DFT results

compound; space group; system; method; calculated band-gap energy [eV]; experiment
tetragonal germanium dioxide; -; +0.75% biaxial strain in the (001) plane; r2SCAN; 2.2; unstrained GeO2 (rutile, P42/mnm): band gap = 4.68 eV (10 K, optical absorption)
K4ICl3; Pm-3m; -; PBE0@PBE; 6.5; -